Calculated properties

## wurtzite InAs [P63mc], -0.5% biaxial strain in the (11-20) plane
DFT (LDA) results
remark: without LO-TO splitting
highest Γ-point phonon frequency: 222 cm-1
observed: InAs (P63mc): highest zone-centre phonon 217.2 cm⁻¹ (nanostructure, 78 K, Raman scattering)